DFT results

Compound	Space group	System	Method	Remark	Result	measured
wurtzite CdTe	P63mc	-	r²SCAN	-	volume 35 Å3/atom	CdTe (F-43m): volume 34.01 Å³/atom (diffraction)
Mn2Fe3	Immm	(001) surface, 6.3 Å film	PET-OMat-S (machine-learned potential)	-	surface formation energy 2.7 J/m^2	-
W₃Re	#71	-	r²SCAN	-	lattice parameter a 3.151 angstrom; b-axis lattice constant 4.461 angstrom; unit cell dimension c 8.921 angstrom; mass per unit volume 19.54 g/cm3; nearest-neighbor distance averaged over all atoms 2.718 angstrom; shortest interatomic distance 2.714 angstrom	-
MgZnCd4Te6	Cm	-	PET-OMat-S (machine-learned potential)	-	bulk elastic modulus 36 GPa	-
CdZn₂SSe₂	#156	(112̄0) surface, 4.0 Å thick film	GGA-PBEsol	-	surface formation energy 0.3 J/m^2	-
ScAlN2	Pna21	neutral N vacancy (site 2 of 2), 32-atom cell	GGA-PBEsol	-	calculated maximum gap around the Fermi energy 1.376 eV; calculated energy gap between occupied and unoccupied states 0.199 eV	-
Zn₄SSeTe₂	#156	-	Stillinger-Weber (force field)	-	bulk elastic modulus 86 GPa	-
YInGa₂Al₄O₁₂	#146	-	GGA-PBE	doubtful	hole effective mass (harmonic mean over directions) 2.622 m_0	-
K₂BiSbO₆	#146	-	mBJ	-	electron band mass 0.83 m_0	-
Ge₂PBr	#31	2D form, 1 monolayer	GGA-PBE	-	calculated energy gap 1.2 eV	-
Rb₂PdBiAs	#38	-	GGA-PBE	-	volume 36 Å3/atom	-
AgPdAl₂	#225	-	r²SCAN	-	N(E) within ~0.4 eV of E_F 0.189 states/eV per atom	-
CdHg3Zn4Se8	R3m	-	GGA-PBE	doubtful	polycrystalline shear modulus in the Voigt-Reuss-Hill approximation 17.88 GPa; Hill-averaged Young's modulus 47.72 GPa; elastic modulus C11 72.67 GPa; elastic modulus C12 35.46 GPa; elastic modulus C13 31.99 GPa; elastic modulus C33 88.57 GPa	-
GaAl₆	#166	Al-site Ge (site 2 of 3), 1-in-24 replacement	PET-OMat-S (machine-learned potential)	-	ΔE_sub 0.3 eV	-
Nb₂MoWSe₈	-	2D form	rev-vdW-DF2	-	formation energy -0.6 eV per atom	-
Au₂CuSn₃	#187	-	MACE-MPA-0 (machine-learned potential)	-	volume 22 Å3/atom	-